DFT results

Within r2SCAN+rVV10, rhombohedral NaGe3SbTe5 (R3m, rhombohedral) is found to have a magnetic moment of 0.00 μ_B/atom.
A neutral N vacancy in rhombohedral Al2Ti5CN2 (R3m, rhombohedral) (N-rich) was studied in r²SCAN, where its E_f equals 4.40 eV.
Within r²SCAN, beta-ZnP2 (1 0 0) is found to have an ionization potential of 4.59 eV.
Within r²SCAN, orthorhombic Pd4Hf3Ge2As2 (Immm, orthorhombic) is found to have a density of 11.16 g cm⁻³, a cohesive energy E_c of 5.16 eV/atom and a D(E_F) of 0.442 per eV per atom.
Within RPBE, tetragonal Al2MnSi (1 1 1) (P4_2/mnm, tetragonal) (slab: large) is found to have a RPBE-calculated oxygen adsorption energy ΔE_O* of -1.46 eV.
Within r2SCAN+rVV10, the (001) surface of Cs2Hg3Se4 (Ibam) is found to have a surface energy per unit area of 0.34 J m⁻².
Within r2SCAN+rVV10, tetragonal CdMgGe2As4 (I-4, tetragonal) is found to have a bulk modulus B_0 of 63 GPa.
tetragonal Zn2Pt9Sb (P4/mmm, tetragonal) was studied in r²SCAN, where its modulus of rigidity equals 73 GPa and its elastic modulus equals 198 GPa.
monoclinic Hf5ScN4 (C2/m, monoclinic) was studied in DFT-LDA, where its magnetic moment equals 0.00 μ_B/atom.
Within HSE, ZnGaON (Pmc21) is found to have a magnetic moment of 0.00 μ_B/atom.
Within r²SCAN, tetragonal HgMgSi2P4 (I-4, tetragonal) is found to have a density of 4.00 g cm⁻³ and a cohesive energy E_c of 3.46 eV/atom.
Within G0W0 with spin-orbit coupling, tetragonal Al2ZnS4 (I-4, tetragonal) is found to have a computed energy gap of 4.96 eV. In experiments on Al2ZnS4 (spinel, Fd-3m), the band gap is 3.42 eV.
Within r2SCAN+rVV10, tetragonal GeTe2 (I4/mcm, tetragonal) is found to have a density of 6.55 g cm⁻³, an energy above the convex hull of competing phases of 194 meV/atom, a cohesive energy E_c of 2.88 eV/atom and a D(E_F) of 0.17 per eV per atom.
Within DD-RSH-CAM with spin-orbit coupling, K2Sn2O3 (I213) is found to have a computed difference between the lowest direct and fundamental band gaps (E_dir − E_g) in DD-RSH-CAM of 0.01 eV.
Ga2SnTe (I-42d) was studied in HSE, where its p-type Fermi surface complexity factor calculated with the HSE06 hybrid functional equals 1.8, its smallest eigenvalue of the HSE06 hole effective mass tensor equals 0.36 m₀, its largest eigenvalue of the HSE06 hole effective mass tensor equals 0.36 m₀, its min[E_VB1(k) − E_VB2(k)] for the top two valence bands near the VBM (HSE06) equals 0.00 eV, its assured HSE06 complexity factor for holes equals 1.8 and its assured hole DOS mass m_dh calculated with the HSE06 hybrid functional equals 0.53 m₀.
Within r2SCAN+U, orthorhombic FeDy2SbO7 (Imma, orthorhombic) is found to have a free energy of adsorption ΔG_ads of OH of 1.99 eV, an OER overpotential of 0.93 V, a ΔG_O* − ΔG_OH* of 2.16 eV and an unsigned offset of the step free energy ΔG(OH → O) from 1.6 eV of 0.56 eV.
cubic W (Pm-3n, cubic) was studied in GGA-PBEsol, where its cell volume per atom equals 15.9 Å3/atom. Measurements on it find a volume of 16.42 Å³/atom (diffraction).
Within r²SCAN, orthorhombic Pd2MgSi (Cmcm, orthorhombic) is found to have a magnetic moment of 0.00 μ_B/atom.
Sc2GeS (R-3m) was studied in r2SCAN+rVV10, where its magnetic moment equals 0.00 μ_B/atom.
Within r2SCAN+rVV10, trigonal Mn2BiO6 (P-31m, trigonal) is found to have a modulus of rigidity of 90 GPa and an elastic modulus of 229 GPa.
Interstitial H in orthorhombic ScSeI (Pmmn, orthorhombic) was studied in r2SCAN+rVV10, against HSE06's band edges, where its energy separation between the deepest defect level and the nearest band edge equals 0.94 eV, its donor depth below E_c equals 0.94 eV, its acceptor transition level relative to the valence band maximum equals 1.32 eV and its E_f(H_i⁺, E_F = E_VBM) equals 0.70 eV.
orthorhombic NaAl(CO3)(OH)2 (Imma, orthorhombic) was studied in r²SCAN, where its magnetic moment equals 0.00 μ_B/atom.
Within r²SCAN, orthorhombic Mo4W4V (1 0 0) (Fmmm, orthorhombic) is found to have a surface energy per unit area of 3.28 J m⁻².
orthorhombic Sn7Ni2Gd2Ca (1 5 1) (Cmmm, orthorhombic) was studied in r²SCAN (remark: on (151), nearest to Ni), where its dissociative adsorption barrier of gas-phase H2 (r2SCAN) equals 0.066 eV.
Within r2SCAN, against HSE06's band edges, Au on the Zn site in tetragonal ZnBeSi2As4 (I-4, tetragonal) is found to have an acceptor transition level relative to the valence band maximum of 0.25 eV and an energy separation between the deepest defect level and the nearest band edge of 0.25 eV.
413 MAX phase Ti4AlN3 (species: O2) was studied in r²SCAN, where its energy release (−ΔE) on reactive uptake of O2 equals 10.14 eV per molecule and its first-step O2 uptake by mass equals 11.7 %.
Within r²SCAN, orthorhombic Ta3LaSr2O11 (Imm2, orthorhombic) is found to have a cell volume per atom of 14.0 Å3/atom. When Ta3LaSr2O11 (Immm) is measured, the volume is 13.71 Å³/atom (diffraction).
The (001) surface of PrNiSn2 (Cmcm) (no spin) was studied in r²SCAN, where its surface energy per unit area equals 0.90 J m⁻².
tetragonal Gd2Sb (0 0 1) (I4/mmm, tetragonal) was studied in r2SCAN+rVV10, where its electron work function equals 2.62 eV.
monoclinic Al2GaTe3 (C2/m, monoclinic) was studied in an optimally tuned hybrid (PBE-based, with a spin-orbit correction), where its computed E_g,dir − E_g,fund (OT hybrid functional) equals 0.11 eV.
Ag2InBS4 (I-4) was studied in r²SCAN, where its cell volume per atom equals 20.2 Å3/atom.
Within r2SCAN+rVV10, cubic Ni6MgLa12 (Im-3, cubic) is found to have a density of 6.44 g cm⁻³, an energy above the convex hull of competing phases of -8 meV/atom, a cohesive energy E_c of 4.52 eV/atom and a D(E_F) of 0.95 per eV per atom.